* Mn₇Cu₂Ga₃ [Immm]: r2SCAN calculated bandgap energy 0.00 eV
* Co₃O₂F₄ [P4₂/mnm], (110) surface plane: r2SCAN surface energy γ 0.76 J m⁻²
* Sn₂VO₆ [Pmn2₁]: r2SCAN+U+rVV10 theoretical density 6.30 g/cm3, energy relative to competing phases 23 meV per atom
* Ti₃Te₇ [C2/m]: r2SCAN+rVV10 average volume per atom 28.6 A^3/atom
* LiY2ZrON3 [R3m]: HSE06 calculated bandgap energy 2.44 eV
* Ti2GeTc3O12 [I41md]: r2SCAN+U maximum atomic magnetic moment μ_max 1.59 Bohr magnetons, μ_0M 0.00 T
* chalcopyrite MgSiN2 [I-42d]: r2SCAN shear modulus 107 GPa, elastic modulus 269 GPa [lab value: MgSiN2 (Pna21): shear modulus 113 GPa (powder), Young's modulus 281 GPa (ceramic)]
* ReCo₂Ir [Cmcm]: r2SCAN E_f -0.01 eV per atom
* BaIn₂Ge₆As₂ [R3̄m], (101̄1) surface plane: r2SCAN surface energy γ 0.76 J m⁻²
* InGa₃Se₆ [P2₁]: r2SCAN+rVV10 net magnetic moment μ 0.00 μB per atom
* Ba₃RuO₅ [P2₁/m]: r2SCAN (remark: the magnetic order is undecided) maximum atomic magnetic moment μ_max 1.19 Bohr magnetons, μ_0M 0.16 T, absolute DOS spin polarization at E_F 100 %, energy gain of the FM state over the most stable alternative spin configuration 0.0 meV per magnetic atom
* Mn2Al3 [P4132]: r2SCAN E_f -0.20 eV per atom [lab value: Mn2Al3 (phase not stated): formation enthalpy -15.3 kcal/mol (298 K)]
* SrZnGa2S5 [P1]: r2SCAN E_f -1.22 eV per atom
* CrAg [P4/nmm]: r2SCAN theoretical density 8.20 g/cm3, energy relative to competing phases 242 meV per atom, energy of cohesion 2.94 eV per atom, Fermi-level density of states 0.43 per eV per atom
* rhombohedral Cr₂S₃: r2SCAN bulk modulus 74 GPa
* Ba₃SbAs [Pnma]: r2SCAN+rVV10 theoretical density 4.62 g/cm3, energy relative to competing phases 31 meV per atom, energy of cohesion 3.80 eV per atom
* PtGaAlO5 [P63mc]: r2SCAN average volume per atom 10.8 A^3/atom
* Mg₂SiO₄ [Pnma]: r2SCAN calculated bandgap energy 5.01 eV [lab value: band gap 8.7 eV (forsterite, 300 K, normal-incidence specular reflectance)]
* Li₂Y₂Ge₂Mo₉O₂₄ [P3m1]: r2SCAN+rVV10 E_f -2.30 eV per atom
* Sc2MoO6 [P21/c]: r2SCAN E_f -3.07 eV per atom
* Nb₂V₅O₁₀ [P1̄]: r2SCAN, by a search for non-collinear orders net magnetic moment (non-collinear calculation) 0.00 μB per formula unit
* La₂Pd₁₂Si₇ [P3̄]: r2SCAN net magnetic moment μ 0.00 μB per atom
* CaIrO3F [Pc]: r2SCAN theoretical density 6.38 g/cm3, energy relative to competing phases 141 meV per atom, energy of cohesion 5.08 eV per atom
* Cu₅FeSc₂Ga₃AlO₁₃ [P3m1]: r2SCAN+U E_f -2.08 eV per atom